- Al3GaN4 (Cm): MACE-MPA-0 (machine-learned potential) volume 10.9 Å3/atom
- VSi2 (vanadium disilicide), film, in (0001) orientation,, roughly 8 angstroms thick: PW91 DOS near EF (about ±0.2 eV) 0.647 states/eV per atom, degree of spin polarisation around EF -6.95 %, maximum atom-resolved spin moment 0.899 μ_B
- HfTiGe2Si2 (C2): LAK calculated E_gap 0.00 eV
- L11 PtCo (R-3m): DFT (PBEsol) DOS near EF (about ±0.2 eV) 1.097 states/eV per atom, average electron speed at the Fermi level 3.816 10⁵ m/s, degree of spin polarisation around EF -65.79 %, maximum atom-resolved spin moment 1.944 μ_B; vs expt.: PtCo (P4/mmm): ordered moment = 1.7 μB (for Co, on a powder)
- C2TiV (R-3m): PW91 DOS near EF (about ±0.2 eV) 0.433 states/eV per atom, average electron speed at the Fermi level 3.986 10⁵ m/s
- HfN2Ti (P4/mmm), (110) slab, t_film = 8.8 Å: DFT-LDA workfunction 2.76 eV
- wurtzite InP (P63mc), Ge substituting for In, 1 in 18: DFT (PBE) (remark: doubtful) energy of substitution 0.97 eV
- Al2InN4Sc (Cm): revTPSS effective mass of electrons 0.54 m₀
- Sb4S3Te3 (C2/m): PBE+D3(BJ) volume 27.6 Å3/atom
- ClHK2 (R-3m), (11-20) slab, t_film = 8.6 Å: vdW-DF2 ionisation energy 4.12 eV
- SnSi5 (P3m1), (11-20) surface, 7.9 Å film, hydrogen-capped: DFT (PBEsol) EA 3.58 eV
- BN (boron nitride) (P-6m2), ultrathin sheet, 1 ML: rev-vdW-DF2 ionisation energy 5.98 eV
- Fe2Ta (P63/mmc), Zn(Fe) center (site 2 of 2), 12.5% Zn doping: revTPSS DOS near EF (about ±0.4 eV) 0.940 states/eV per atom, degree of spin polarisation around EF 4.73 %, cell spin magnetic moment 9.654 μ_B, maximum atom-resolved spin moment 1.552 μ_B
- corundum-type Ti2O3 (R-3c), (0001) surface, 4.7 Å film: r2SCAN meta-GGA surface energy 1.31 J m⁻²
- CeIr2Si2 (I4/mmm): DFT (PBEsol) formation energy per atom -1.06 eV per atom
- quartz-type germanium oxide: rigid-ion Morse (force field) volume 16.6 Å3/atom; vs expt.: volume = 13.54 Å³/atom (298 K, diffraction)
- CuO2Sn, ultrathin sheet: DFT-LDA unit cell dimension a 3.737 Å, vertical height h between the lowest and highest atoms 1.524 Å
- Nb4P4S3Se (C2): PET-MAD-S 1.6 (machine-learned potential) isotropic aggregate VS 3.460 km/s, elastic-constant Debye temperature TD 450.3 K
- 1T-tin(IV) selenide (P-3m1), ultrathin sheet, 1 ML: DFT-LDA EA 5.38 eV; vs expt.: SnSe2 (P-3m1): electron affinity = 5.18 eV (n-type)
- MoSeTe3W (Pm), ultrathin sheet, 3 layers thick: r2SCAN+rVV10 (remark: doubtful) ionisation energy 5.20 eV
- calcite-type aluminium orthoborate: r2SCANh calculated max. energy gap near EF 7.850 eV, calculated energy separation between the highest filled and lowest empty states 7.850 eV
- δ-molybdenum mononitride (P63mc), neutral V(Mo) center (site 1 of 2), supercell of 32 atoms: DFT (PBEsol) DOS near EF (about ±0.4 eV) 0.430 states/eV per atom
- GeO4Si (Cmmm), Bi(Ge) center, 1/4 substitution: SCAN (remark: doubtful: it includes the strain energy of another functional's geometry) energy of substitution 6.17 eV
- PtSiTi (Pnma), (010) slab, t_film = 7.6 Å: r2SCAN meta-GGA calculated E_gap 0.00 eV
- orthorhombic MgSiN2 (Pna21), (010) surface, 12.9 Å film: HSE06@PBE ionisation energy 6.37 eV
- Al2Ga3InSb6 (Cm), (010) slab, t_film = 19.7 Å: HSE03 EA 3.90 eV
- CGe3Si2 (P3m1), Al(Ge) center (site 2 of 3), 16.7% Al doping: rSCAN DOS near EF (about ±0.4 eV) 0.138 states/eV per atom
- Ag2BaS4Sn (I222), (010) slab, t_film = 3.6 Å: DFT (PBEsol) surface energy 0.27 J m⁻²
- orthorhombic copper diselenide, (010) slab, t_film = 15.3 Å: DFT (PBE) calculated E_gap 0.00 eV; vs expt.: bulk CuSe2 (Pa-3): band gap = 0 eV (a metal, no gap)
- B1 barium monotelluride, (110) slab, t_film = 22.6 Å: PET-MAD-S 1.6 (machine-learned potential) surface energy 0.58 J m⁻²
- AgS3Ta (Pnma), Ca(Ag) center, 25% Ca doping: HSE06 hybrid DFT (remark: doubtful) cell spin magnetic moment 0.333 μ_B, maximum atom-resolved spin moment 0.228 μ_B
- B2 thorium monophosphide: DFT-LDA volume 21.4 Å3/atom; vs expt.: ThP (Fm-3m): volume = 24.80 Å³/atom (diffraction)